Simulation summary

HSE06 predicts that hexagonal ZnMoO$_{4}$ (zinc molybdate) (P6$_{3}$mc) has a calculated band gap of 6.05 eV. Experimentally, ZnMoO4 (wolframite, P2/c) has a band gap of 3.22 eV.

r2SCAN predicts that orthorhombic Re$_{2}$Mo$_{2}$ZnS$_{8}$ (Imm2) has a cell volume per atom of 17.5 Å3/atom.

PBE gives LiBeN (P63/mmc) a cell volume per atom of 7.9 Å3/atom. As measured, LiBeN (P21/c) has a volume of 8.58 Å³/atom (diffraction).

PBE gives triclinic V$_{2}$CsSe$_{4}$ (P$\bar{1}$) a theoretical density of 4.77 g cm⁻³ and a cohesive energy of 4.02 eV per atom.

r2SCAN+rVV10 predicts that alpha-strontium hafnium selenide has a calculated band gap of 0.51 eV.

r2SCAN predicts that LuCo3 (R-3m) has a maximum local magnetic moment of 1.85 μB, a volume magnetization μ$_{0M}$ of 0.88 T, an absolute spin polarisation at the Fermi level of 63 % and a min(E$_{non}$-FM) − E$_{FM}$ of 68 meV per magnetic atom.

r2SCAN predicts that tetragonal AuTlTe (P4/nmm) has a net spin moment of 0.00 Bohr magnetons per atom.

r2SCAN+rVV10 gives LiVF3 (Fddd) a maximum local magnetic moment of 2.18 μB, a volume magnetization μ$_{0M}$ of 0.00 T and a min(E$_{non}$-FM) − E$_{FM}$ of -111 meV per magnetic atom.

r2SCAN gives tetragonal Al$_{4}$Zn$_{2}$CuCa (P4/mmm) a shear modulus of 51 GPa and a Young's modulus E of 126 GPa.

r2SCAN predicts that orthorhombic Ba$_{2}$TiO$_{4}$ (barium orthotitanate) (Ama2) has a formation energy of -3.23 eV per atom. In experiments on Ba2TiO4 (P21/c), the formation enthalpy is -2243 kJ/mol, or -3.321 eV per atom.

PBE0 gives elpasolite InLiK$_{2}$F$_{6}$ a formation energy of -2.89 eV per atom.

r2SCAN+rVV10 predicts that rhombohedral GdBrF$_{2}$ (R$\bar{3}$m) has a calculated band gap of 3.61 eV.